At the DFT (r2SCAN) level, AgInAsCl (space group P3m1, No. 156) (+1% biaxial strain in the (0001) plane) (remark: without LO-TO splitting) shows a highest Γ-point phonon frequency of 231 cm-1.

At the DFT (LDA) level, cubic inverse perovskite Ba<sub>3</sub>NSb (remark: without LO-TO splitting) shows a highest Γ-point phonon frequency of 119 cm-1.

According to DFT-PBEsol, InP (+1.5% biaxial strain in the (001) plane) (remark: without LO-TO splitting) has a highest Γ-point phonon frequency of 295 cm-1. Experiment gives InP (F-43m) a highest zone-centre phonon of 304 cm⁻¹ (at room temperature, by Raman scattering, on a single crystal).

At the DFT-PBEsol level, Ge<sub>3</sub>Si<sub>3</sub>N<sub>8</sub> (space group R3, No. 146) (remark: without LO-TO splitting) shows a highest Γ-point phonon frequency of 902 cm-1.